Calculated properties

## Rb2SrMnF6 [Fm-3m, cubic]
r2SCAN+U results
E_f: -3.34 eV/atom

## LaMg2Sn [P4/mmm, tetragonal]
r2SCAN results
E_f: -0.44 eV/atom

## Hf4WIn3 [P4/mmm]
r2SCAN results
E_f: -0.15 eV/atom

## Ba3Ga5 [Cmcm, orthorhombic]
r2SCAN results
E_f: -0.52 eV/atom

## Sc3Pd4Ge2Si2 [Immm, orthorhombic]
r2SCAN results
E_f: -0.94 eV/atom

## Ba2Ag5Zn5 [Pmmm, orthorhombic]
r2SCAN results
E_f: -0.17 eV/atom

## Cs2KLaF6 [P21/c, monoclinic]
r2SCAN results
E_f: -3.54 eV/atom

## delta-ZnCl2
r2SCAN+rVV10 results
E_f: -1.42 eV/atom
lab value: formation enthalpy -1.434 eV per atom (at 298 K)

## Rb3Ba2UO6 [C2/m, monoclinic]
r2SCAN+U results
E_f: -2.69 eV/atom

## Er2ReB6 [Pbam, orthorhombic]
r2SCAN results
E_f: -0.74 eV/atom

## Sr2La3CuFe4O15 [R-3m, rhombohedral]
r2SCAN+U results
E_f: -2.48 eV/atom

## La8As3Se5 [R-3m]
r2SCAN+rVV10 results
E_f: -2.15 eV/atom

## Cs2Sr2PuO6 [C2/m, monoclinic]
r2SCAN+U results
E_f: -2.63 eV/atom

## La2PtIn [Cmcm]
r2SCAN results
E_f: -0.93 eV/atom

## K3As2Br6Cl3 [P-3m1]
r2SCAN+rVV10 results
E_f: -1.26 eV/atom

## Mg4InSn3 [Pmmm, orthorhombic]
r2SCAN results
E_f: -0.10 eV/atom

## CaAuGe [Imm2, orthorhombic]
r2SCAN results
E_f: -0.78 eV/atom

## BaSr2As4 [Fdd2, orthorhombic]
r2SCAN+rVV10 results
E_f: -1.17 eV/atom

## LiNiBr4 [P21/c, monoclinic]
r2SCAN+U+rVV10 results
E_f: -0.79 eV/atom

## TiNiRuPt [Pmmm, orthorhombic]
r2SCAN results
E_f: -0.59 eV/atom

## Sr5Ca3Mn3Ti5O24 [P1, triclinic]
r2SCAN+U results
E_f: -3.10 eV/atom

## Sr2CuIn3 [Cm, monoclinic]
r2SCAN results
E_f: -0.45 eV/atom

## Hf2Ga5 [P4/mbm, tetragonal]
r2SCAN results
E_f: -0.34 eV/atom

## EuI3O9 [P21/c, monoclinic]
r2SCAN results
E_f: -0.92 eV/atom
lab value: EuI3O9 (phase not stated): formation enthalpy -308.4 kcal/mol (298 K)